Simulation summary

Within PBE+U, monoclinic BEu2IN2 (#11) is found to have a formation enthalpy of -1.48 eV per atom.
zinc-blende tin carbide (#216) was studied in GGA-PBE, where its theoretical band gap equals 0.65 eV.
Within HSE06+D4, trigonal silica (#152) is found to have a theoretical direct gap Eg,dir of 8.126 eV. Experiment gives SiO2 (P42/mnm) an optical gap of 8.75 eV (single crystal, 290 K, optical absorption threshold).
Within MACE-MPA-0 (machine-learned potential), cubic chromium ditelluride (#205) (remark: doubtful: it includes the strain energy of another functional's geometry) is found to have an energy difference ΔE with respect to the octahedral 1T phase of 46.21 meV atom⁻¹.
PbZnSTe (P4/mmm) was studied in WC, where its electronic DOS in a window of about ±0.2 eV centered on the Fermi energy equals 0.370 states/eV per atom and its mean Fermi speed equals 5.318 10⁵ m/s.
tetragonal O4PaY (#141) (+4.5% biaxial strain in the (001) plane) was studied in AM05, where its theoretical band gap equals 2.54 eV.
MoV3O8 (C2/m) (-0.75% biaxial strain in the (001) plane) was studied in GGA-PBEsol (remark: doubtful), where its cell volume per atom equals 9.9 A^3/atom.
cubic nickel cobalt sulfide (#227) (+1.5% uniaxial strain along [001]) was studied in PET-OMat-S (machine-learned potential), where its strain energy per atom equals 1.372 meV atom⁻¹ and its uniaxial stress (tension positive) equals 2.058 GPa.
Within Tersoff (force field), rhombohedral ordered Si0.5Ge0.5 (#166) (+1% uniaxial strain along [0001]) is found to have a strain energy per atom of 1.079 meV atom⁻¹ and a uniaxial stress (tension positive) of 1.620 GPa.
Within GGA-PBE, cassiterite (tin dioxide) (+2% biaxial strain in the (001) plane) is found to have a strain energy per atom of 7.349 meV atom⁻¹ and a mean in-plane stress (negative in compression) of 4.805 GPa.
Within PBE0@PBE, trigonal CaO2Zn (#156) (+2% biaxial strain in the (0001) plane, other dimensions held) is found to have a theoretical direct gap Eg,dir of 4.533 eV.
Within PBEsol+SOC, orthorhombic bismuth niobate (#65) (at 12 GPa) is found to have a cell volume per atom of 13.2 A^3/atom. Experiment gives BiNbO4 (P-1) at ambient pressure a volume of 13.55 Å³/atom (diffraction).